SnTiSSe3, sheet; HSE; calculated band gap: 0.0 eV
TaW₆Mo (#10), -2% biaxial strain in the (001) plane; PBE+SOC; density of states within about 0.2 eV of the Fermi level: 0.417 states/eV per atom
indium oxide (In₂O₃) (#60), -1.2% uniaxial strain along [001]; GGA-PBEsol; lattice constant a: 8.016 Å; lattice constant b: 5.544 Å; lattice constant c: 5.548 Å; density: 7.480 g/cm³; mean distance to the nearest neighbour: 2.140 Å; shortest distance from In to its first shell of neighbours: 2.131 Å [experimental value: In2O3 (Pbcn): a = 7.929, b = 5.482, c = 5.59 Å (powder, on the paper's own axes); unstrained In2O3 (D5_3, Ia-3): density 7.179 g/cm³]
akimotoite (MgSiO3) (R-3); GGA-PBEsol; energy relative to the C2/m structure: -136.9 meV/atom
SrZrFe₄ (#216), spins ferromagnetic; DFT-LDA (remark: doubtful: it includes the strain energy of another functional's geometry); formation energy: 0.3 eV/atom
WMoCo₃Ru₃ (#187), at 5 GPa; GGA-PBE; change in volume: -1.677 %
ordered Cs₀.₅Na₀.₅Cl (#166); HSE06@PBE; calculated band gap: 5.9 eV
Ga₂AlPAs₂ (#119); HSE06@PBE; calculated band gap: 2.1 eV
Ga₃Al₃As₅Sb (#8), +2% biaxial strain in the (001) plane; GFN1-xTB (tight binding); energy relative to the unstrained cell: 6.544 meV/atom; mean in-plane stress, positive in tension: 2.168 GPa
CuAu-ordered InGaSb2 (P-4m2); SevenNet-0 (machine-learned potential) (remark: without LO-TO splitting); highest zone-center phonon: 173 cm-1
YSeH (P-6m2), +2.4% uniaxial strain along [11-20], other dimensions held; HSE06@PBE; calculated smallest direct gap: 2.699 eV
3C-silicon carbide; PBEsol+D3(BJ); calculated band gap: 1.2 eV [experimental value: band gap 2.3 eV (3C, indirect)]
GeC5Si2 (Cm), +2% uniaxial strain along [100]; MACE-MPA-0 (machine-learned potential); volume: 10 Å³/atom
CoC₂N₂S₂, 2D form, +3% uniaxial strain in its plane, at right angles to a shortest lattice vector; HSE03; magnetic moment: 0.1 μB/atom
NiZnSSe (Cm); MACE-MPA-0 (machine-learned potential); volume: 20 Å³/atom
Ba₂Mn₂As₂O (#194); PET-OMat-S (machine-learned potential) (remark: not the ground state); bulk modulus: 50 GPa